monoclinic Ga2AlSbO7 (space group No. 8) / DFT-r2SCAN (remark: without LO-TO splitting) / highest optical phonon frequency at Γ: 944 cm-1
triclinic CaGe2O5 (space group No. 2), (100) biaxial strain, ε = -2% / DFT-r2SCAN (remark: without LO-TO splitting) / highest optical phonon frequency at Γ: 913 cm-1
β-gallium monosulfide (space group No. 194), +3% uniaxial deformation along [11-20], cell otherwise fixed / SevenNet-0+D3(BJ) (machine-learned potential) (remark: without LO-TO splitting) / highest optical phonon frequency at Γ: 322 cm-1 [observed: unstrained GaS (β, P63/mmc): highest zone-centre phonon 360.7 cm⁻¹ (293 K, A1g, Raman-active modes, Raman scattering)]
orthorhombic WZrSi (space group No. 69) / DFT-PBEsol (remark: without LO-TO splitting) / highest optical phonon frequency at Γ: 444 cm-1
triclinic Ag2BaGeSSe3 (space group No. 1), -2% [100] uniaxial strain / DFT-HSE06 (remark: without LO-TO splitting) / highest optical phonon frequency at Γ: 388 cm-1
tetragonal GaHfSc2 (space group No. 123) / DFT-HSE06 (remark: without LO-TO splitting) / highest optical phonon frequency at Γ: 207 cm-1
GaAl3N3Sb (space group Amm2) / PET-OMat-S (machine-learned potential) (remark: without LO-TO splitting) / highest optical phonon frequency at Γ: 575 cm-1
orthorhombic GaMn (space group No. 63) / DFT-PBEsol (remark: without LO-TO splitting) / highest optical phonon frequency at Γ: 296 cm-1
Sr3PbO4 (space group Pm-3m) / SevenNet-0 (machine-learned potential) (remark: without LO-TO splitting) / highest optical phonon frequency at Γ: 244 cm-1
trigonal SnHf2S2Se4 (space group No. 156), -1% [11-20] uniaxial strain / r2SCAN+D3(BJ) (remark: without LO-TO splitting) / highest optical phonon frequency at Γ: 334 cm-1
CaMgBiI (space group R-3m) / HSE06+D3 (remark: without LO-TO splitting) / highest optical phonon frequency at Γ: 252 cm-1
rhombohedral Cu2PtCa (space group No. 160), in the unit cell of CaNiCu2 / DFT-PBEsol (remark: without LO-TO splitting) / highest optical phonon frequency at Γ: 289 cm-1
monoclinic nickel tungsten oxide / DFT-PBEsol (remark: not the ground state; without LO-TO splitting) / highest optical phonon frequency at Γ: 829 cm-1 [observed: highest zone-centre phonon 890 cm⁻¹ (wolframite, monoclinic P2/c, powder, Raman spectroscopy)]
orthorhombic IrCr2 (space group No. 63), strained +2.25% in shear between [100] and [010] / PET-OMat-S (machine-learned potential) (remark: without LO-TO splitting) / highest optical phonon frequency at Γ: 268 cm-1
tetragonal Au4V (space group No. 139), (001) biaxial strain, ε = -1.5% / DFT-PBEsol (remark: without LO-TO splitting) / highest optical phonon frequency at Γ: 250 cm-1
AgIO3 (space group R3m) / r2SCAN+D4 (remark: without LO-TO splitting) / highest optical phonon frequency at Γ: 743 cm-1
Cu3AsSe4 (space group I-42m), +1.6% uniaxial strain along [001] / DFT (LDA) (remark: without LO-TO splitting) / highest optical phonon frequency at Γ: 234 cm-1
orthorhombic Pd5Mg (space group No. 65) / PET-OMat-S (machine-learned potential) (remark: without LO-TO splitting) / highest optical phonon frequency at Γ: 252 cm-1
tetragonal AgMgP (space group No. 129) / DFT-r2SCAN (remark: without LO-TO splitting) / highest optical phonon frequency at Γ: 330 cm-1
ZnGa2Se4 (space group P-42m) / DFT (LDA) (remark: without LO-TO splitting) / highest optical phonon frequency at Γ: 274 cm-1 [observed: ZnGa2Se4 (alloy, I-42m): highest zone-centre phonon 260.4 cm⁻¹ (room-temperature Raman)]
tetragonal PtCa3O4 (space group No. 139) / SOGGA11 (remark: without LO-TO splitting) / highest optical phonon frequency at Γ: 703 cm-1
CaCuPtSi2 (space group I-4m2), -1.2% biaxial strain in the (001) plane / PET-OMAD-S (machine-learned potential) (remark: without LO-TO splitting) / highest optical phonon frequency at Γ: 415 cm-1
trigonal Pt2Hf3SSe9 (space group No. 156), +1% [1-100] uniaxial strain / r2SCAN+rVV10 (remark: without LO-TO splitting) / highest optical phonon frequency at Γ: 304 cm-1
trigonal CsGeO6I (space group No. 149) / DFT-r2SCAN (remark: without LO-TO splitting) / highest optical phonon frequency at Γ: 710 cm-1
cubic InRh2Zn (space group No. 225), in the unit cell of LiRh2In / HISS (remark: without LO-TO splitting) / highest optical phonon frequency at Γ: 218 cm-1
monoclinic bismuth sulphide (space group No. 14) / PET-OMat-S+D3(BJ) (machine-learned potential) (remark: without LO-TO splitting) / highest optical phonon frequency at Γ: 301 cm-1
rhombohedral NbBTe (space group No. 166) / rVV10 (remark: without LO-TO splitting) / highest optical phonon frequency at Γ: 546 cm-1
rhombohedral SnMgPb2Te4 (space group No. 160), (11-20) biaxial strain, ε = +1% / DFT-HSE06 (remark: without LO-TO splitting) / highest optical phonon frequency at Γ: 200 cm-1
orthorhombic gallium orthoniobate (space group No. 63), in the unit cell of LuNbO4 / r2SCAN+D3(BJ) (remark: without LO-TO splitting) / highest optical phonon frequency at Γ: 890 cm-1
rhombohedral SrBaAsI (space group No. 160), (11-20) biaxial strain, ε = -1.6% / MACE-MPA-0 (machine-learned potential) (remark: without LO-TO splitting) / highest optical phonon frequency at Γ: 141 cm-1
tetragonal zirconium(IV) oxide, strained +4.5% in shear between [100] and [001] / DFT-PBEsol (remark: without LO-TO splitting) / highest optical phonon frequency at Γ: 643 cm-1 [observed: unstrained ZrO2 (tetragonal, P42/nmc): highest zone-centre phonon 648 cm⁻¹ (powder, Raman spectroscopy)]
orthorhombic Hg2ZnAu6Pt3 (space group No. 35), (100) biaxial strain, ε = +1% / PET-OMat-S (machine-learned potential) (remark: without LO-TO splitting) / highest optical phonon frequency at Γ: 158 cm-1